Ca8Al2Bi (Immm)
functional: DFT (r2SCAN)
density: 2.74 g/cm³

CuRhZn₂ (I4/mmm, no. 139)
functional: DFT (r2SCAN)
nearest neighbours (Cu–Zn): 2.58 Å
nearest neighbours (Rh–Zn): 2.58 Å

Ni4Pt3 (Immm)
functional: DFT (r2SCAN)
mean Bader charge (Ni): 0.36 e
mean Bader charge (Pt): -0.47 e

BCCo₂Y (Cmcm, no. 63)
functional: hybrid DFT (HSE06)
calculated band gap: 0.00 eV

Ga₃Mg₃Ni (C2/m, no. 12)
functional: DFT (r2SCAN)
permittivity at 633 nm (ε1): -5.7
permittivity at 633 nm (ε2): 17

CoIr2 (I4/mmm)
functional: DFT (r2SCAN)
largest spin moment within a sphere: 1.97 μB

C₁₀H₁₂O₄S (P2₁, no. 4)
functional: r2SCAN+rVV10
distance to the next valence band: 0.00 eV

Ca₂FeRh₂ (Immm, no. 71)
functional: DFT (r2SCAN)
mean Bader charge (Ca): 1.32 e
mean Bader charge (Fe): 0.05 e
mean Bader charge (Rh): -1.34 e

Cr₂MnRb₂Se₆ (C2/m, no. 12)
functional: r2SCAN+rVV10
field gradient Vzz (Rb): -7.38 ×10²¹ V/m²
field gradient's asymmetry (Rb): 0.05
quadrupole coupling size (Rb): 23.8 MHz
highest NQR line (Rb): 11.9 MHz
field gradient Vzz (Mn): 0.84 ×10²¹ V/m²
field gradient's asymmetry (Mn): 0.16

uranium monobismuthide (R3̄m, no. 166)
functional: r2SCAN+rVV10
remark: metallic, and in good metals electrons carry most of the heat
electronic thermal conductivity by Wiedemann Franz at 300 K (PBEsol): 22 W/(m K)
bulk over shear modulus: 1.92
longitudinal sound speed: 2.95 km/s
transverse sound speed: 1.63 km/s
mean sound speed: 1.82 km/s
Debye temperature: 169 K
minimum lattice thermal conductivity: 0.34 W/(m K)

CaGaIn (P6̄m2, no. 187)
functional: DFT (r2SCAN)
states at the Fermi level: 0.10 per eV per atom

BCErNi (P4/nmm, no. 129)
functional: DFT (r2SCAN)
resistivity times mean free path along worst axis: 25.7 ×10⁻¹⁶ Ω m²

LaMg₃Rh₈ (R3m, no. 160)
functional: DFT (r2SCAN)
plasma frequency: 4.34 eV
rms Fermi velocity: 3.86 ×10⁵ m/s
resistivity times mean free path: 10.9 ×10⁻¹⁶ Ω m²
lowest plasma frequency: 4.04 eV
highest plasma frequency: 4.48 eV
resistivity times mean free path along best axis: 10.4 ×10⁻¹⁶ Ω m²

PdAuZn5 (P4/mmm)
functional: DFT (r2SCAN)
resistivity times mean free path along worst axis: 13.0 ×10⁻¹⁶ Ω m²

InScZr (P6₃/mmc, no. 194)
functional: DFT (r2SCAN)
mean Bader basin volume (Sc): 13.0 Å³
mean Bader basin volume (Zr): 22.0 Å³
mean Bader basin volume (In): 33.2 Å³

AgAu₄ (C2/m, no. 12)
functional: DFT (r2SCAN)
plasma frequency: 8.19 eV
rms Fermi velocity: 13.0 ×10⁵ m/s
resistivity times mean free path: 9.74 ×10⁻¹⁶ Ω m²
lowest plasma frequency: 7.84 eV
highest plasma frequency: 8.45 eV
resistivity times mean free path along best axis: 8.98 ×10⁻¹⁶ Ω m²

Sr2ScGeS5 (Cmc21)
functional: DFT (r2SCAN)
mean Bader basin volume (Sr): 18.9 Å³
mean Bader basin volume (Sc): 10.7 Å³
mean Bader basin volume (Ge): 14.4 Å³
mean Bader basin volume (S): 29.6 Å³

Y4RhSb (P21/m)
functional: DFT (r2SCAN)
volume: 27.3 Å³ per atom

NiIrSe4 (C2/m)
functional: r2SCAN+rVV10
elastic constant (C11): 81.5 GPa
elastic constant (C12): 36.8 GPa
elastic constant (C13): 58.6 GPa
elastic constant (C22): 169 GPa
elastic constant (C23): 61.7 GPa
elastic constant (C33): 113 GPa

AlMg₂Zn (Amm2, no. 38)
functional: DFT (r2SCAN)
energy of formation: -0.03 eV per atom

KSr2BiF8 (I4/mmm)
functional: r2SCAN shifted to the HSE06 gap+SOC
onset of direct absorption at 1 per μm: 6.02 eV
calculated onset above band gap: 0.12 eV
onset of direct absorption at 10 per μm: 6.02 eV
direct absorption at 589 nm: 0.00 per μm
efficiency of an ideal solar cell 0.5 μm thick by direct absorption: 0.0 %

bismuth telluride (C2/m, no. 12)
functional: r2SCAN+rVV10 shifted to the HSE06 gap
refractive index at long wavelengths: 4.88
electronic permittivity: 23.8
refractive index at 589 nm: 5.69
birefringence at long wavelengths: 0.461
birefringence at 589 nm: 3.371
onset of direct absorption at 1 per μm: 0.89 eV
measured: Bi2Te3 (R-3m): refractive index = 9.2 (single crystal, at 11000 nm, 118 K, infrared), electronic permittivity = 85 (in the basal plane)

AsRh₂Te (P4mm, no. 99)
functional: r2SCAN+rVV10
states at the Fermi level: 0.32 per eV per atom

Be₂F₈InK (C2/m, no. 12)
functional: DFT (r2SCAN)
electrons per atom (filled shells, K 3p): 6.0
band centre from the valence band top (filled shells, K 3p): -9.11 eV
electrons per atom (filled shells, In 5s): 0.4
band centre from the valence band top (filled shells, In 5s): -5.40 eV
electrons per atom (filled shells, In 5p): 0.5
band centre from the valence band top (filled shells, In 5p): -3.69 eV